Simulation summary

AuGaSTe (space group I212121, No. 24) by rev-vdW-DF2 -> lowest optical phonon at the zone centre (negative if imaginary) -32.79 cm⁻¹
Li2O (space group Fm-3m), +4.5% shear strain between [001] and [110] by r2SCAN (remark: without LO-TO splitting) -> highest zone-center phonon frequency 553 cm⁻¹ [lab value: unstrained Li2O (antifluorite, Fm-3m): highest zone-centre phonon = 520 cm⁻¹ (powder, Raman spectroscopy)]
wurtzite boron phosphide (space group P63mc, No. 186), (11-20) in-plane biaxial strain of +1.5% by WC (remark: without LO-TO splitting) -> highest zone-center phonon frequency 807 cm⁻¹ [lab value: unstrained BP (zinc blende, F-43m): highest zone-centre phonon = 794 cm⁻¹ (300 K, Raman scattering)]
MgLaCu2P2 (space group P-3m1) by PBEsol -> calculated band gap 0.0 eV